Calculated properties

Crystal; Space group; Method; Remark; Result; experimental value
Cs2WS4; Pnma, orthorhombic; r2SCAN+rVV10; -; "modulus of rigidity 9 GPa; modulus of elasticity 24 GPa"; -
monoclinic BiScO3; -; r2SCAN+rVV10; -; average volume per atom 13.6 Å3/atom; BiScO3 (C2): volume = 13.73 Å³/atom (diffraction)
Ca3RuO6; P21/c; constrained RPA (on r2SCAN's bands without spin); -; "cRPA Hund's coupling J for the frontier d bands 0.21 eV; ion-to-ion electron-transfer cost over the orbitals' spread due to hopping 2.53; cRPA U/W ratio of the frontier d bands 2.69; cRPA Hubbard U for the frontier d bands 2.5 eV"; -
K6Co2O5; P42/mnm, tetragonal; HSE; -; computed direct gap E_g^dir 2.92 eV; -
GeO; P212121, orthorhombic; AFQMC on cohesion (against r2SCAN); -; AFQMC correction to the cohesive energy 0.03 eV/atom; -
(20-21)-oriented Te-I surface; -; r2SCAN+rVV10; -; surface energy 0.35 J m⁻²; -
CrTa2S6; P-31m; r²SCAN; -; average volume per atom 19.2 Å3/atom; -
(01-1)-oriented Na6Zn(SO4)4·2H2O surface; P-1, triclinic; r2SCAN+rVV10; -; ionization potential 7.28 eV; -
HfZr2C2; C2/c; r²SCAN; -; average volume per atom 15.5 Å3/atom; -
V2SiO4; Fd-3m, cubic; HSE; -; "maximum on-site magnetic moment 2.14 μB; saturation magnetization 0.00 T; E(lowest non-FM order) − E(FM) -366 meV per magnetic atom"; -
(102)-oriented TiW7 surface; P4/mmm, tetragonal; r²SCAN; -; surface energy 3.67 J m⁻²; -
Na4Ni5O10; P-1, triclinic; r2SCAN+U; the magnetic order is undecided; magnetic moment 0.00 μB per atom; -
Hf2MnSi2; P4/mbm; r²SCAN; -; bulk modulus 142 GPa; -
layered perovskite Nd2Ti2O7; -; PBEsol+DMFT at 600 K, paramagnetic; 4f moments left out; "largest DMFT instantaneous local moment m_inst along the spin quantisation axis 1.18 μB; maximum single-axis long-lived local moment of the paramagnetic phase from DMFT 0.03 μB"; -
Rb2AlH5; Pnma, orthorhombic; r²SCAN; -; mass loss as H2 in the first decomposition step 1.49 %; -
(010)-oriented MgPdAu4 surface; C2/m, monoclinic; r²SCAN; -; work function φ 4.94 eV; -
CdZn4Se4S; Imm2, orthorhombic; r²SCAN; -; computed E_g 1.75 eV; -
TaZn3; Pm-3m, cubic; r²SCAN; -; magnetic moment 0.00 μB per atom; -
K2BeS2; Ibam, orthorhombic; r2SCAN+rVV10; -; formation energy per atom -1.35 eV/atom; -
CsY2CuSe4; Cmcm; an optimally tuned hybrid (PBE-based); -; "tuned fraction of short-range exact exchange 38.8 %; spread Ω of the Wannier function used in the optimal tuning 2.74 Å²"; -
ordered GaSb0.25As0.75; P-43m, cubic; r2SCAN+rVV10; -; average volume per atom 23.9 Å3/atom; -
SrThIr4; F-43m, cubic; r²SCAN; -; "D_calc 16.00 g/cm³; E_compound − E_competing phases -15 meV atom⁻¹; cohesive energy per atom 6.69 eV/atom; density of states at the Fermi level 0.45 per eV per atom"; -
BaAu3Sb; P4/nmm, tetragonal; r²SCAN; -; formation energy per atom -0.56 eV/atom; -
hexagonal CuSe; -; r²SCAN; -; magnetic moment 0.00 μB per atom; -
(104)-oriented TbRh2Ge2 surface; I4/mmm, tetragonal; r²SCAN; -; surface energy 1.38 J m⁻²; -
MnCoGa; I4mm, tetragonal; PBEsol+DMFT at 600 K with a fixed double counting; -; "smaller of the magnetic-ion shares of the valence and conduction band edge states in DMFT, taken as 0 when no gap exists or a wide band sets it 0.00 %; mean long-time local moment on manganese in dynamical mean-field theory 3.27 μB"; -
rock-salt YBi; Fm-3m, cubic; G0W0 from HSE06 with spin-orbit coupling; -; "signed inversion gap at the G0W0 level (negative when bands are inverted) -0.04 eV; G0W0 class margin 0.04 eV"; -
Pt5Al3; Pbam, orthorhombic; GGA-PBEsol; -; average volume per atom 14.4 Å3/atom; -
(010)-oriented Ge(SeO3)2 surface; P21/c, monoclinic; r²SCAN; -; surface energy 0.69 J m⁻²; -
full-Heusler Rh2NiSn; -; PBEsol+DMFT at 600 K with a fixed double counting, paramagnetic; -; "E_g (DMFT, paramagnetic) 0.0 eV; DMFT mass renormalization 2.23; coefficient of the T-linear electronic heat capacity per formula unit in DMFT 34.7 mJ/(mol K²); largest DMFT instantaneous local moment m_inst along the spin quantisation axis 1.16 μB; maximum single-axis long-lived local moment of the paramagnetic phase from DMFT 0.68 μB"; -
Ca3MgMnO6; R-3c, rhombohedral; r2SCAN+U; -; average volume per atom 11.5 Å3/atom; -
(010)-oriented TbAgGa2 surface; Cmcm, orthorhombic; r²SCAN; -; surface energy 0.94 J m⁻²; -